Simulation summary

tetragonal perovskite PbTiO<sub>3</sub>, -3% biaxial strain parallel to (001) / DFT (PBEsol) / lattice constant a: 3.746 Å / density: 7.669 g/cm³ / mean distance to the nearest neighbour: 1.971 Å / longest distance from O to its first shell of neighbours: 1.946 Å [lab value: unstrained PbTiO3 (macedonite, tetragonal, P4mm): density = 7.82 g/cm³ (natural mineral); unstrained PbTiO3 (tetragonal perovskite, P4mm): a = 3.902, c = 4.143 Å]
OsO<sub>2</sub> (space group P4<sub>2</sub>/mnm), under an applied pressure of 5 GPa / DFT (PBEsol) / lattice constant a: 4.425 Å / lattice constant c: 3.173 Å / density: 11.88 g/cm³ / mean distance to the nearest neighbour: 1.934 Å / shortest distance from Os to its first shell of neighbours: 1.934 Å / longest distance from Os to its first shell of neighbours: 1.986 Å [lab value: OsO2 (rutile, P42/mnm) at ambient pressure: density = 11.4 g/cm³; OsO2 (tetragonal, P42/mnm) at ambient pressure: a = 4.51, c = 3.19 Å]
α-Ti / DFT (PBEsol) / lattice constant a: 2.902 Å / lattice constant c: 4.586 Å / density: 4.752 g/cm³ / mean distance to the nearest neighbour: 2.840 Å / mean distance from Ti to its 12 nearest neighbours: 2.871 Å [lab value: a = 2.95, c = 4.65 Å (α (hcp)), density = 4.54 g/cm³ (α (hcp), 293 K)]
ordered Ga<sub>0.5</sub>Al<sub>0.5</sub>N (space group R3m), under an applied pressure of 1.5 GPa / DFT (PBEsol) / lattice constant a: 3.130 Å / lattice constant c: 15.33 Å / density: 4.777 g/cm³ / mean distance to the nearest neighbour: 1.900 Å / shortest distance from Al to its first shell of neighbours: 1.884 Å / longest distance from Al to its first shell of neighbours: 1.903 Å
NaLi<sub>2</sub>Sb (space group Fm-3m), under an applied pressure of 5 GPa / DFT (PBEsol) / lattice constant a: 6.499 Å / density: 3.838 g/cm³ / mean distance to the nearest neighbour: 2.814 Å / shortest distance from Sb to its first shell of neighbours: 2.814 Å / longest distance from Sb to its first shell of neighbours: 2.814 Å / change in volume: -11.79 %
HAlO2 (space group Pmn21), -1.5% biaxial strain in the (001) plane / DFT (PBEsol) / lattice constant a: 2.794 Å / lattice constant b: 4.121 Å / lattice constant c: 4.727 Å / density: 3.661 g/cm³ / mean distance to the nearest neighbour: 1.350 Å / shortest distance from Al to its first shell of neighbours: 1.869 Å [lab value: HAlO2 (Pmn21): a = 2.832, b = 4.224, c = 4.713 Å (diffraction, on the paper's own axes); unstrained HAlO2 (δ, Pmn21): density = 3.533 g/cm³]
hexagonal ZnS, +1% biaxial strain parallel to (0001) / DFT (PBEsol) / lattice constant a: 3.819 Å / lattice constant c: 6.168 Å / density: 4.154 g/cm³ / mean distance to the nearest neighbour: 2.327 Å / shortest distance from S to its first shell of neighbours: 2.327 Å / longest distance from S to its first shell of neighbours: 2.331 Å [lab value: unstrained ZnS (hexagonal, P63mc): a = 3.814, c = 6.258 Å; unstrained ZnS (wurtzite 2H, P63mc): density = 4.09 g/cm³ (X-ray density)]
tetragonal PtS / DFT (PBEsol) / lattice constant a: 3.470 Å / lattice constant c: 6.066 Å / density: 10.32 g/cm³ / mean distance to the nearest neighbour: 2.305 Å / shortest distance from S to its first shell of neighbours: 2.305 Å / longest distance from S to its first shell of neighbours: 2.305 Å [lab value: a = 3.47, c = 6.11 Å (cooperite, tetragonal), density = 10.25 g/cm³ (tetragonal, 298 K)]
GaP, under an applied pressure of 2 GPa / DFT (PBEsol) / lattice constant a: 5.395 Å / density: 4.259 g/cm³ / mean distance to the nearest neighbour: 2.336 Å / shortest distance from P to its first shell of neighbours: 2.336 Å / longest distance from P to its first shell of neighbours: 2.336 Å / change in volume: -2.196 % [lab value: GaP (F-43m) at ambient pressure: density = 4.14 g/cm³; GaP (cubic, F-43m) at ambient pressure: a = 5.451 Å (300 K)]
W<sub>2</sub>CSi (space group Pmm2) / r2SCAN meta-GGA / lattice constant a: 2.838 Å / lattice constant b: 3.007 Å / lattice constant c: 6.128 Å / density: 12.95 g/cm³ / mean distance to the nearest neighbour: 2.282 Å
cubic KCaF<sub>3</sub> / r2SCAN meta-GGA / lattice constant a: 4.426 Å / density: 2.608 g/cm³ / mean distance to the nearest neighbour: 2.396 Å / mean distance from Ca to its 6 nearest neighbours: 2.213 Å [lab value: KCaF3 (Pnma): density = 2.67 g/cm³ (single crystal, laser host, lightly Yb-doped)]
ordered In<sub>0.5</sub>Ga<sub>0.5</sub>N (space group R-3m) / DFT (PBEsol) / lattice constant a: 3.138 Å / lattice constant c: 15.46 Å / density: 8.031 g/cm³ / mean distance to the nearest neighbour: 2.189 Å / shortest distance from Ga to its first shell of neighbours: 2.153 Å / longest distance from Ga to its first shell of neighbours: 2.153 Å
BaSn (space group Cmcm) / DFT (PBEsol) / lattice constant a: 5.263 Å / lattice constant b: 12.49 Å / lattice constant c: 4.629 Å / density: 5.586 g/cm³ / mean distance to the nearest neighbour: 3.271 Å [lab value: a = 5.31, b = 12.485, c = 4.65 Å (on the paper's own axes)]
Pt<sub>2</sub>Al<sub>3</sub> (space group P-3m1), under an applied pressure of 10 GPa / DFT (PBEsol) / lattice constant a: 4.126 Å / lattice constant c: 5.102 Å / density: 10.40 g/cm³ / mean distance to the nearest neighbour: 2.467 Å / shortest distance from Al to its first shell of neighbours: 2.453 Å / longest distance from Al to its first shell of neighbours: 2.992 Å [lab value: Pt2Al3 (Ni2Al3 type, P-3m1) at ambient pressure: a = 4.207, c = 5.173 Å (powder XRD with LaB6 standard); Pt2Al3 (phase not stated) at ambient pressure: density = 9.862 g/cm³ (phase stable below 1794 K, X-ray)]
AlN / DFT (PBEsol) / lattice constant a: 3.115 Å / lattice constant c: 4.989 Å / density: 3.248 g/cm³ / mean distance to the nearest neighbour: 1.893 Å / shortest distance from Al to its first shell of neighbours: 1.893 Å / longest distance from Al to its first shell of neighbours: 1.905 Å [lab value: a = 3.11, c = 4.97 Å (wurtzite), density = 3.26 g/cm³ (wurtzite, 300 K)]
rocksalt CaTe, -3% biaxial strain parallel to (111) / DFT (PBEsol) / lattice constant a: 6.222 Å / density: 4.633 g/cm³ / mean distance to the nearest neighbour: 3.111 Å / shortest distance from Te to its first shell of neighbours: 3.111 Å / longest distance from Te to its first shell of neighbours: 3.111 Å / strain normal to the (111) plane: 2.573 % [lab value: unstrained CaTe (B1, Fm-3m): density = 4.33 g/cm³; unstrained CaTe (NaCl type, Fm-3m): a = 6.35 Å (298 K)]
rutile SnO<sub>2</sub> (space group P4<sub>2</sub>/mnm), +3% biaxial strain parallel to (001) / DFT (PBEsol) / lattice constant a: 4.916 Å / lattice constant c: 3.156 Å / density: 6.561 g/cm³ / mean distance to the nearest neighbour: 2.072 Å / shortest distance from Sn to its first shell of neighbours: 2.072 Å / longest distance from Sn to its first shell of neighbours: 2.133 Å [lab value: unstrained SnO2 (rutile, P42/mnm): a = 4.74, c = 3.19 Å, density = 6.85 g/cm³]
hexagonal VB<sub>2</sub>, under an applied pressure of 5 GPa / DFT (PBEsol) / lattice constant a: 2.967 Å / lattice constant c: 2.967 Å / density: 5.328 g/cm³ / mean distance to the nearest neighbour: 1.897 Å / shortest distance from V to its first shell of neighbours: 2.266 Å / longest distance from V to its first shell of neighbours: 2.266 Å [lab value: VB2 (P6/mmm) at ambient pressure: a = 2.998 Å, density = 5070 kg/m³]
K<sub>4</sub>ZnP<sub>2</sub> (space group R-3m) / DFT (PBEsol) / lattice constant a: 5.580 Å / lattice constant c: 25.93 Å / density: 2.021 g/cm³ / mean distance to the nearest neighbour: 2.811 Å [lab value: a = 5.664, c = 26.101 Å (diffraction)]
rutile MgF<sub>2</sub>, -2% [001] uniaxial strain / DFT (PBEsol) / lattice constant a: 4.667 Å / lattice constant c: 3.003 Å / density: 3.164 g/cm³ / mean distance to the nearest neighbour: 1.988 Å / shortest distance from F to its first shell of neighbours: 1.988 Å / longest distance from F to its first shell of neighbours: 1.996 Å [lab value: unstrained MgF2 (sellaite, P42/mnm): density = 3.1 g/cm³; unstrained MgF2 (tetragonal, P42/mnm): a = 4.623, c = 3.052 Å (298 K)]
K3AuO (space group Pm-3m), at 4.5 GPa / r2SCAN meta-GGA / lattice constant a: 4.980 Å / density: 4.442 g/cm³ / mean distance to the nearest neighbour: 2.696 Å / shortest distance from K to its first shell of neighbours: 2.490 Å / longest distance from K to its first shell of neighbours: 2.490 Å / change in volume: -13.62 % [lab value: K3AuO (Pm-3m) at ambient pressure: a = 5.24 Å (diffraction)]
NaSbF<sub>6</sub> (space group Fm-3m) / r2SCAN meta-GGA / lattice constant a: 8.274 Å / density: 3.034 g/cm³ / mean distance to the nearest neighbour: 1.936 Å [lab value: a = 8.184 Å (powder X-ray diffraction)]
FeAs2 (space group Pnnm), at 20 GPa / DFT (PBEsol) / lattice constant a: 5.113 Å / lattice constant b: 5.735 Å / lattice constant c: 2.722 Å / density: 8.558 g/cm³ / mean distance to the nearest neighbour: 2.251 Å / shortest distance from Fe to its first shell of neighbours: 2.251 Å [lab value: FeAs2 (Pnnm): a = 5.268, b = 5.963, c = 2.901 Å (diffraction, on the paper's own axes); FeAs2 (loellingite, Pnnm) at ambient pressure: density = 7.48 g/cm³ (298 K)]
TiNi2Al (space group Fm-3m) / DFT (PBEsol) / lattice constant a: 5.828 Å / density: 6.450 g/cm³ / mean distance to the nearest neighbour: 2.524 Å [lab value: a = 5.85 Å (L2_1 (Heusler)), density = 6.38 g/cm³ (DO3)]
nitratine (NaNO<sub>3</sub>) (space group R-3c), under an applied pressure of 5 GPa / r2SCAN meta-GGA / lattice constant a: 4.965 Å / lattice constant c: 15.15 Å / density: 2.619 g/cm³ / mean distance to the nearest neighbour: 1.458 Å / shortest distance from Na to its first shell of neighbours: 2.271 Å / longest distance from Na to its first shell of neighbours: 2.271 Å [lab value: NaNO3 (nitratite, R-3c) at ambient pressure: density = 2.29 g/cm³ (specific gravity); NaNO3 (soda niter (calcite type), R-3c) at ambient pressure: a = 5.07, c = 16.829 Å (298 K, X-ray diffraction)]
NaI (space group Fm-3m) / DFT (PBEsol) / lattice constant a: 6.408 Å / density: 3.784 g/cm³ / mean distance to the nearest neighbour: 3.204 Å / mean distance from I to its 6 nearest neighbours: 3.204 Å [lab value: a = 6.46 Å (rock-salt (B1), 298 K), density = 3.67 g/cm³ (nominal density)]
NbO (space group Pm-3m), at 6 GPa / DFT (PBEsol) / lattice constant a: 4.158 Å / density: 7.546 g/cm³ / mean distance to the nearest neighbour: 2.079 Å / shortest distance from O to its first shell of neighbours: 2.079 Å / longest distance from O to its first shell of neighbours: 2.079 Å / change in volume: -2.152 % [lab value: NbO (Pm-3m) at ambient pressure: a = 4.21 Å (X-ray diffraction), density = 7.3 g/cm³ (X-ray)]
beta-Sn (space group I41/amd), at 3 GPa / DFT (PBEsol) / lattice constant a: 5.730 Å / lattice constant c: 3.121 Å / density: 7.693 g/cm³ / mean distance to the nearest neighbour: 2.970 Å / shortest distance from Sn to its first shell of neighbours: 2.970 Å / longest distance from Sn to its first shell of neighbours: 3.121 Å [lab value: Sn (white tin, I41/amd) at ambient pressure: density = 7.29 g/cm³ (288 K); Sn (β (white tin, tetragonal), I41/amd) at ambient pressure: a = 5.832, c = 3.181 Å (298 K)]
YGaN<sub>2</sub> (space group I-42d) / DFT (PBEsol) / lattice constant a: 5.457 Å / lattice constant c: 6.983 Å / density: 5.962 g/cm³ / mean distance to the nearest neighbour: 2.044 Å
hcp Cd, under an applied pressure of 4 GPa / DFT (PBEsol) / lattice constant a: 2.962 Å / lattice constant c: 5.173 Å / density: 9.497 g/cm³ / mean distance to the nearest neighbour: 2.962 Å / shortest distance from Cd to its first shell of neighbours: 2.962 Å / longest distance from Cd to its first shell of neighbours: 3.101 Å [lab value: Cd (distorted hcp, P63/mmc) at ambient pressure: density = 8.64 g/cm³; Cd (hexagonal, P63/mmc) at ambient pressure: a = 2.97, c = 5.61 Å]
Na (space group Im-3m), under an applied pressure of 8 GPa / DFT (PBEsol) / lattice constant a: 3.596 Å / density: 1.642 g/cm³ / mean distance to the nearest neighbour: 3.114 Å / shortest distance from Na to its first shell of neighbours: 3.114 Å / longest distance from Na to its first shell of neighbours: 3.114 Å / change in volume: -35.92 % [lab value: Na (cubic, Im-3m) at ambient pressure: a = 4.29 Å; Na (β, bcc, Im-3m) at ambient pressure: density = 0.97 g/cm³ (293 K)]
AlAs, under an applied pressure of 2 GPa / DFT (PBEsol) / lattice constant a: 5.630 Å / density: 3.792 g/cm³ / mean distance to the nearest neighbour: 2.438 Å / shortest distance from Al to its first shell of neighbours: 2.438 Å / longest distance from Al to its first shell of neighbours: 2.438 Å / change in volume: -2.582 % [lab value: AlAs (F-43m) at ambient pressure: a = 5.66 Å (298 K); AlAs (zincblende, F-43m) at ambient pressure: density = 3.76 g/cm³]